GGA-PBEsol run on tetragonal Nb2V2TaSi10 [I4/mmm], under 2.5 GPa finished: D(E) averaged from about 0.4 eV below to about 0.4 eV above EF = 0.370 states/eV per atom
PET-OMAD-S (machine-learned potential) run on monoclinic Ga2ScY3Se6 [Cm], (100)-plane biaxial strain: +1.6% finished: E(ε) − E(0) = 3.539 meV/atom, average in-plane stress (σxx + σyy)/2 (tensile > 0) = 1.489 GPa
GGA-PBEsol run on LiBa4Bi3O12 [Im-3m], +1% uniaxial strain along [111] finished: E(ε) − E(0) = 0.596 meV/atom, applied uniaxial stress (σ > 0 for tension) = 1.334 GPa
GGA-PBEsol run on rhombohedral Sn7Ge2Si5 [R3m] finished: heat of formation = 0.12 eV/atom
revTPSS run on tetragonal AlKSe2 [I4/mcm], (001)-plane biaxial strain: +2.4% finished: median energy of optical transitions = 6.154 eV, E(ε) − E(0) = 4.567 meV/atom, average in-plane stress (σxx + σyy)/2 (tensile > 0) = 1.119 GPa
vdW-DF3-opt2 run on Li3ZnSc8Ni4 [I4/mmm] finished: D(E) averaged from about 0.4 eV below to about 0.4 eV above EF = 0.864 states/eV per atom
GGA-PBEsol run on tetragonal ordered Fe3Ga0.5Al0.5 [P4/mmm] (remark: without LO-TO splitting) finished: highest optical phonon frequency at Γ = 360 1/cm
HSE12s run on cubic Li7Rh [Fm-3m], shear strain of +2.25% between the [001] and [110] directions finished: calculated Eg = 0.00 eV
DFT-LDA run on hexagonal Mn3Se4 [P6_3/m] finished: calculated Eg = 0.00 eV
SevenNet-l3i5 (machine-learned potential) run on orthorhombic GaAl2Pd3Zr3 [Ama2] (remark: doubtful: it relaxed to a cell whose proportions differ from the given one's by over 8%) finished: heat of formation = -0.78 eV/atom
GGA-PBEsol run on orthorhombic CdLi2SiSe4 [Pmn2_1] (remark: doubtful) finished: hole eff. mass (directional harmonic avg.) = 0.842 mₑ
DFT-LDA run on CGa4Br6O [R3m], at 1 GPa finished: volume = 24.6 A^3/atom
r2SCAN meta-GGA run on Mg2CrTaN4 [P2/m], +1.5% uniaxial strain along [100], other dimensions held finished: calculated Eg = 0.66 eV
rVV10 run on triclinic C10H10Cl2CdN6O2 [P-1] (remark: doubtful: the cell isn't fully relaxed) finished: hole eff. mass (directional harmonic avg.) = 2.682 mₑ
r2SCAN+D3(BJ) run on triclinic C12H16Cl2CuN4O2 [P-1] finished: heat of formation = -0.24 eV/atom
DFT-LDA run on Ag4Ga4SeSTe6 [Pm] finished: D(E) averaged from about 0.4 eV below to about 0.4 eV above EF = 0.440 states/eV per atom
r2SCAN meta-GGA run on 1:2 ordered perovskite Ta2MgBa3O9 finished: volume = 13.7 A^3/atom [experimental value: volume 13.65 Å³/atom (diffraction)]
GGA-PBEsol run on Au4Cu3Zn [I4/mmm] finished: D(E) averaged from about 0.2 eV below to about 0.2 eV above EF = 0.305 states/eV per atom
GGA-PBEsol run on Zn3Hg2SeTe4 [R3m] finished: heat of formation = -0.29 eV/atom
r2SCAN meta-GGA run on monoclinic CoRu8Nb2Ta [Cm], (001)-plane biaxial strain: -0.5% finished: lattice parameter a = 9.381 Å, lattice constant b = 5.423 Å, cell length c = 6.690 Å, mass density = 12.04 g/cm3, avg. NN distance rNN = 2.692 Å, shortest Ru–neighbor distance in the first coordination shell = 2.681 Å
HSE06 hybrid DFT run on monoclinic WP2 [C2/m], shear strain of +2.25% between the [010] and [100] directions finished: calculated Eg = 0.00 eV [experimental value: unstrained WP2 (Cmc21): band gap 0 eV (a metal, no gap)]
HSE06+BSE run on hexagonal AlAgO2 [P6_3/mmc], (11-20)-plane biaxial strain: +1.2% finished: power reflection coefficient at 589 nm = 17.87 %, refractive index at a wavelength of 589 nm = 2.464
DFT-LDA run on AgAlS2 [R3m] finished: calculated Eg = 1.56 eV [experimental value: AgAlS2 (chalcopyrite, I-42d): band gap 3.13 eV]
HSE06 hybrid DFT run on triclinic CsSe3 [P-1], under uniaxial strain of +1.6% in the [001] direction finished: calculated Eg = 1.79 eV
GGA-PBEsol run on S [Pm-3m] finished: mass density = 3.246 g/cm3, avg. NN distance rNN = 2.541 Å, lattice parameter a = 2.541 Å, average distance from the S site to its 6 nearest neighbors = 2.541 Å [experimental value: S (S8 molecular solid, Fddd): density 2.07 g/cm³ (298 K)]
HISS run on K5AgO2Te [P4/mmm] finished: elastic modulus C13 = 16.76 GPa, elastic modulus C33 = 48.59 GPa, elastic modulus C44 = 7.93 GPa, Voigt-Reuss-Hill Poisson ratio ν_VRH = 0.303, polycrystalline P-wave velocity = 3.720 km/s, transverse wave speed cT in a polycrystalline solid = 1.978 km/s
r2SCAN meta-GGA run on orthorhombic In7P3As3Sb [Imm2], shear strain of +1.12% between the [100] and [001] directions finished: E(ε) − E(0) = 0.427 meV/atom, shear stress σs = 0.434 GPa
SCAN run on trigonal Al2Rh2Si [P-3m1], at the lattice parameters of Co2Al2Si finished: D(E) averaged from about 0.2 eV below to about 0.2 eV above EF = 0.322 states/eV per atom
DFT-LDA run on tetragonal Mo2Co2Si3Ge [P4mm] finished: heat of formation = -0.26 eV/atom
revTPSS run on tetragonal Co2RhTa [P4/mmm], (100)-plane biaxial strain: -1% finished: D(E) averaged from about 0.2 eV below to about 0.2 eV above EF = 0.732 states/eV per atom, average vF = 3.302 10⁵ m/s
SevenNet-l3i5+D3(BJ) (machine-learned potential) run on LiSb3O4Cl2 [Amm2] finished: K0 = 56 GPa
GGA-PBEsol run on orthorhombic MnTlAgTe2 [F222], under 1 GPa finished: highest spin moment of any atom = 3.873 Bohr magnetons